Q: What does r²SCAN+rVV10 give for tetragonal MnSbO (P4/nmm)?
A: The energy of formation is -1.15 eV per atom.

Q: What does r2SCAN give for Sc2N (R-3m)?
A: The energy of formation is -1.42 eV per atom.

Experiment gives LiMnO2 (Pmmn) a formation enthalpy of -839.4 kJ/mol (powder, 300 K).
Task: estimate the r²SCAN+U result for tetragonal lithium manganese dioxide (I41/amd).
Answer: energy of formation -2.15 eV per atom

Q: What does r²SCAN+rVV10 give for Ca9Sb4As2O2 (I4/m)?
A: The energy of formation is -1.65 eV per atom.

Experiment gives RbMnCl3 (hexagonal, hexagonal BaTiO3 type, P63/mmc) a formation enthalpy of -224.7 kcal/mol, or -1.949 eV/atom (298 K, solution calorimetry).
Q: What does r²SCAN+U give for RbMnCl3 (Pm-3m)?
A: The energy of formation is -1.92 eV per atom.

Task: estimate the r2SCAN result for tetragonal zinc nickel cobalt selenide (Zn2NiCo2Se5) (P-4m2).
Answer: energy of formation -0.50 eV per atom

Q: What does r2SCAN give for BaSrAlF7 (P4/nmm)?
A: The energy of formation is -4.07 eV per atom.

Q: What does PBE give for Mn5Ni8Cu3Ga4 (I4mm)?
A: The energy of formation is -0.19 eV per atom.